Computed values

TlBa2NbO6 (space group Fm-3m) | r2SCAN | V/N: 15.0 Å³ per atom
Ni8Pd (space group I4/mmm) | r2SCAN | V/N: 11.1 Å³ per atom
O1-cobalt(IV) oxide | r²SCAN+U+rVV10 | V/N: 9.8 Å³ per atom [experiment: CoO2 (Cm): volume 10.12 Å³/atom (diffraction)]
orthorhombic Rh (elemental rhodium) (space group #38) | r2SCAN | V/N: 14.1 Å³ per atom [experiment: Rh (Fm-3m): volume 13.75 Å³/atom (diffraction)]
monoclinic Be2SnSiAs4 (space group #5) | r²SCAN+rVV10 | V/N: 20.3 Å³ per atom
orthorhombic Hf2ON2 (space group #62) | r2SCAN | V/N: 11.0 Å³ per atom
orthorhombic yttrium niobium cobalt boride (Y12NbCo35B24) (space group #65) | r2SCAN | V/N: 10.9 Å³ per atom
Cd(OH)F (space group P212121) | r2SCAN | V/N: 11.5 Å³ per atom
monoclinic calcium tin selenide (Ca2SnSe3) (space group #15) | r2SCAN | V/N: 26.8 Å³ per atom
Sc3Nb2N4S2 (space group R-3m) | r2SCAN | V/N: 13.4 Å³ per atom
Mn2InN (space group P63/mmc) | r2SCAN | V/N: 14.4 Å³ per atom
AlMo3Si2ON8H3 (space group Cm) | r²SCAN+D4 | V/N: 9.8 Å³ per atom
tetragonal calcium copper oxide (CaCu2O4) (space group #88) | r²SCAN+U | V/N: 10.9 Å³ per atom
hcp Gd (space group P63/mmc) | r2SCAN | V/N: 34.0 Å³ per atom [experiment: volume 33.10 Å³/atom (diffraction)]
orthorhombic CuTa2O6 (copper(II) tantalate) (space group #65) | r²SCAN+U+rVV10 | V/N: 11.6 Å³ per atom
monoclinic Ba10Tb20O39(O2) (space group #6) | r2SCAN | V/N: 15.9 Å³ per atom
trigonal titanium niobium indium nitride (Ti3NbIn2N2) (space group #156) | r2SCAN | V/N: 14.6 Å³ per atom
monoclinic palladium sulfide (Pd5S2) (space group #15) | r2SCAN | V/N: 15.2 Å³ per atom
orthorhombic zinc beryllium oxide (ZnBeO2) (space group #33) | r2SCAN | V/N: 9.0 Å³ per atom
tetragonal CaO2 (calcium dioxide) (space group #136) | r2SCAN | V/N: 12.9 Å³ per atom
BiSbSe2S (space group C2/m) | r²SCAN+D4 | V/N: 28.2 Å³ per atom
monoclinic lithium nickel aluminum oxide (Li3Ni2Al3O8) (space group #12) | r²SCAN+U | V/N: 8.3 Å³ per atom
monoclinic zinc niobium sulfide (ZnNb5S12) (space group #13) | r²SCAN+rVV10 | V/N: 19.9 Å³ per atom
SrBiGe(OH)Se3 (space group C2/m) | r²SCAN+rVV10 | V/N: 22.9 Å³ per atom